optB88-vdW gives hexagonal V2ScN2Br [P-6m2] a volume of 13.2 Å³/atom. rigid-ion Morse (force field) predicts that 2H-copper scandium oxide [P63/mmc] (-3% biaxial strain in the (0001) plane) has a volume of 12.1 Å³/atom. Experiment gives unstrained CuScO2 (P63/mmc) a volume of 12.79 Å³/atom (300 K, diffraction). DFT (PBEsol) predicts that tetragonal W3Ge2Si4 [I4/mmm] (+2.25% biaxial strain in the (001) plane) has a density of states within about 0.2 eV of the Fermi level of 0.129 states/eV per atom, an energy relative to the unstrained cell of 20.43 meV/atom and a mean in-plane stress, positive in tension of 10.19 GPa. DFT-LDA predicts that hexagonal WTaS2Se2 [P-6m2] (at 2 GPa) has a density of states within about 0.2 eV of the Fermi level of 0.467 states/eV per atom. CHGNet 0.3.0 (machine-learned potential) gives orthorhombic Ni2CoSi6 [Immm] (+1.5% biaxial strain in the (001) plane) an energy relative to the unstrained cell of 2.266 meV/atom and a mean in-plane stress, positive in tension of 1.904 GPa. DFT-LDA gives cubic magnesia (MgO) [Fm-3m] (+2.4% biaxial strain in the (111) plane) a computed smallest direct gap of 4.521 eV. In the lab, unstrained MgO (Fm-3m) shows a band gap of 7.8 eV. HSE03 predicts that a nanosheet of ordered In0.5Ga0.5S0.5Se0.5 (+1% uniaxial strain along a shortest lattice vector) (remark: doubtful) has an electron affinity of 4.42 eV. HSE06@PBE predicts that Zn2SSe [R3m] (at 3 GPa) has a computed smallest direct gap of 2.542 eV. WC predicts that a sheet of NbMoS4 has a work function of 6.10 eV. MACE-MPA-0 (machine-learned potential) predicts that monoclinic ordered In0.4Sc0.6N [C2/m] (remark: without LO-TO splitting) has a highest zone-center phonon frequency of 504 cm-1. SevenNet-l3i5+D3(BJ) (machine-learned potential) predicts that rhombohedral Ti2PbBaO6 [R3m] has a volume of 12.8 Å³/atom. r2SCAN meta-GGA gives rhombohedral Co3MnLi4O8 [R-3m] a largest spin moment on one atom of 2.849 μB.